Simulation summary

According to GGA-PBEsol, ZnBaCO₃F₂ in #176 (remark: doubtful) has a hole effective mass (harmonic mean over directions) of 9.107 m0.
At the GFN1-xTB (tight binding) level, hexagonal-diamond germanium in #194 (+2% [11-20] uniaxial strain) (remark: without LO-TO splitting) shows an ω_max(Γ) of 229 cm-1. Measurements on unstrained Ge (4-layer polytype, P63/mmc) find a highest zone-centre phonon of 299 cm⁻¹ (powder, Raman).
At the GGA-PBE level, W₂Nb₂C₃N in #42 shows a lattice parameter a of 5.722 Å, a b of 5.921 Å, a cell length c of 10.31 Å, a density of 11.48 g/cm³ and an average nearest-neighbor distance ⟨dNN⟩ of 2.202 Å.
According to GGA-PBE, ZnCdO₂ in #160 has a density of 5.962 g/cm³, an average nearest-neighbor distance ⟨dNN⟩ of 2.049 Å, a lattice parameter a of 3.428 Å, a cell length c of 17.23 Å and a ⟨dNN⟩ (Cd site, 4-fold coordination) of 2.201 Å.